DFT results

KLaS2 (R-3m), (11-20) surface, 10.6 Å film
functional: HSE12s
calculated E_gap: 3.01 eV
lab value: KLaS2 (R-3m): band gap 3.82 eV (doped, band edge in photoluminescence excitation)

MoNi2Si3 (#160)
functional: MACE-MPA-0 (machine-learned potential)
single-crystal elastic constant C44: 79.64 GPa
Poisson's ratio from the Hill-averaged bulk and shear moduli: 0.372
aggregate compressional wave velocity V_P: 6.324 km/s
v_t (polycrystal): 2.857 km/s
elastic-constant Debye temperature T_D: 399.1 K

baria (BaO) (#194), (10-10) face, 11.7-Å-thick slab
functional: HSEsol
calculated E_g (direct): 2.811 eV
lab value: bulk BaO (NaCl type, Fm-3m): smallest direct gap 3.98 eV (single crystal, 2 K, direct gap at X point)

TiGeO4, slab model of the (100) surface, slab thickness of about 9 Å, indexed in the ordered cell, Ti atoms nearest the surface replaced with Nb
functional: HSE06
calculated E_gap: 0.00 eV

wolframite-type scandium orthoniobate, Ba_{Nb}, 1 of 4 replaced
functional: DD-RSH-CAM
calculated maximum gap around the Fermi energy: 2.007 eV
calculated highest occupied to lowest unoccupied eigenvalue gap: 1.670 eV
total spin moment m_s of the cell: 3 μB
largest on-site spin moment: 0.762 μB
lab value: ScNbO4 (P2/c): optical gap 4.8 eV (from a fit with excitons, not a Tauc plot, at room temperature, by diffuse reflectance, on a powder)

IrRhAl2 (Fm-3m), (110) surface, 4.2 Å film
functional: r²SCAN+SOC
surface energy γ: 2.26 J/m2

K2Mg3SiP4 (#5), Sb_{Mg} (site 1 of 3), 1 of 9 replaced
functional: PET-MAD-S 1.6+D3(BJ) (machine-learned potential)
substitutional energy: 3.15 eV

CsFeI3 (C2/m)
functional: PBEsol
atomic volume: 40.5 Å^3/atom